{"formula": "Ag3Sn", "sg": "Cmcm", "xc": "r2SCAN meta-GGA", "mean atomic volume [Å³ per atom]": 19, "experimental value": "Ag3Sn (Pmmn): volume = 18.49 Å³/atom (diffraction)"}
{"formula": "orthorhombic BF4Na", "xc": "HSE06 hybrid DFT", "calculated smallest direct gap [eV]": 10.80, "calculated E_gap with SO coupling [eV]": 10.54}